Simulation summary

rock-salt ZrC (Fm-3m) by GGA-PBEsol => bulk elastic modulus 237 GPa [observed: bulk modulus 227.9 GPa (NaCl type)]
TaWSe4 (C2/m), two-dimensional (2D) nanosheet, thickness of 2 layers by PBE+D3(BJ) => cleaving energy 0.62 J m⁻²
NaLi5Cl4Br2 (C2/m) by PET-MAD-S 1.6 (machine-learned potential) => volume per atom 19.0 Å^3/atom
D03 Fe3Ni (110) surface, t_film = 7.9 Å by GGA-PBEsol => work function 4.91 eV
RbF, (001)-oriented film, about 11 Å thick, with potassium in place of the outermost rubidium by HSE06 hybrid DFT => computed minimum direct band gap 6.814 eV
MgGeN2 (P3m1), (11-20) surface, 9.6 Å film by GGA-PBEsol => average distance from each atom to its closest neighbor 1.855 angstrom, geometric slab thickness excluding atomic radii 8.547 angstrom, shortest nearest-neighbor distance 1.728 angstrom
MgZn3F8 (Immm) by GGA-PBEsol => computed electronic band gap 3.94 eV
sulvanite-type Cu3TaSe4 (P-43m) by GGA-PBE => length of lattice vector a 5.742 angstrom [observed: a = 5.661 Å (single crystal, 298 K, single-crystal X-ray diffraction)]